r2SCAN meta-GGA gives double perovskite ScBa2SbO6 a volume of 13.9 Å^3/atom.
rev-vdW-DF2 gives rubidium oxide (P-3m1) a volume of 30.0 Å^3/atom. Experimentally, Rb2O (Fm-3m) has a volume of 25.52 Å³/atom (diffraction).
r2SCAN meta-GGA predicts that CuHf2 (I4/mcm) has a volume of 18.4 Å^3/atom. In experiments on CuHf2 (I4/mmm), the volume is 18.64 Å³/atom (diffraction).
r2SCAN meta-GGA predicts that WHfB2 (Amm2) has a volume of 11.4 Å^3/atom.
r2SCAN meta-GGA gives RhReLi4Si2 (R3m) a volume of 13.3 Å^3/atom.
r2SCAN+rVV10 gives Au3TlSe2 (P-3m1) a volume of 26.1 Å^3/atom.
r2SCAN meta-GGA predicts that ZnTbSbTe (P3m1) has a volume of 29.6 Å^3/atom.
r2SCAN+rVV10 gives InN2O6F (P-1) a volume of 12.8 Å^3/atom.
r2SCAN+rVV10 predicts that RhPtSBr5 (P-1) has a volume of 25.1 Å^3/atom.
r2SCAN+rVV10 gives Ga2MgBr8 (P-1) a volume of 30.3 Å^3/atom.
r2SCAN meta-GGA gives G-lanthanum disilicate (P2_1/c) a volume of 14.3 Å^3/atom. Experimentally, La2Si2O7 (P-1) has a volume of 13.17 Å³/atom (diffraction).
r2SCAN meta-GGA predicts that VNbBaO6 (Pc) has a volume of 13.4 Å^3/atom.